formula, space group, system, functional, remark, result, observed
ZrGeSi2O8, "C2/m, No. 12", at 6 GPa, HSE06@PBE, -, computed smallest direct gap 5.216 eV, -
WTiO4, "Cmmm, No. 65", -1% uniaxial strain along [001], MACE-MPA-0 (machine-learned potential), doubtful: it relaxed to a cell whose proportions differ from the given one's by over 8%, volume 12 Å3/atom, -
ordered Hf0.25Ti0.75O2, "C222, No. 21", -, r2SCAN+D3(BJ)-ATM, -, computed E_g 2.7 eV, -
TiSiN2O, Cc, -, DFT (r2SCAN), -, formation energy -1.9 eV per atom, -
Ni, "Fm-3m, No. 225", +0.75% shear strain between [110] and [001], MACE-MPA-0 (machine-learned potential), -, elastic strain energy 0.262 meV atom⁻¹; shearing stress (τ) 1.019 GPa, -
Pb2SnHgTe4, "I4/mmm, No. 139", -, DFT (r2SCAN), doubtful, DOS within ~0.4 eV of E_F 0.238 states/eV per atom, -
MgAg2Sc, "Fm-3m, No. 225", -, PET-OMat-S (machine-learned potential), -, lowest zone-centre optic mode frequency (negative when imaginary) 80.20 cm⁻¹, -
ordered Ta0.5Nb0.5N, "Pmm2, No. 25", at 3 GPa, DFT (PBEsol), -, DOS within ~0.2 eV of E_F 0.067 states/eV per atom, -
wurtzite CdTe, P63mc, -, DFT (PBEsol), -, volume 34 Å3/atom, CdTe (F-43m): volume = 34.01 Å³/atom (diffraction)
K2NbVO6, "P4/mmm, No. 123", -, PBE+U, -, formation energy -2.5 eV per atom, -
BiSbSeTe2, "C2/m, No. 12", -0.8% biaxial strain in the (100) plane, r2SCAN+D3(BJ), -, elastic strain energy 1.044 meV atom⁻¹; average in-plane stress (tensile positive) -0.647 GPa, -
Cs2AgSbI6, "P4/mmm, No. 123", -, DFT (r2SCAN), -, formation energy -1.1 eV per atom, -
K3InCl6, "Fm-3m, No. 225", at 3 GPa, DFT-LDA, -, computed E_g 4.0 eV, -
AuInI4, C2/m, at 4 GPa, PBE+D3(BJ), -, volume 30 Å3/atom, -
ordered PbZr0.5Ti0.5O3, "Fm-3m, No. 225", at 7.5 GPa, PBE0, -, computed smallest direct gap 4.694 eV, -
GaTe, -, "ultrathin sheet, +2% uniaxial strain in its plane, at right angles to a shortest lattice vector", PBE+D3(BJ), -, ionisation energy 5.3 eV, -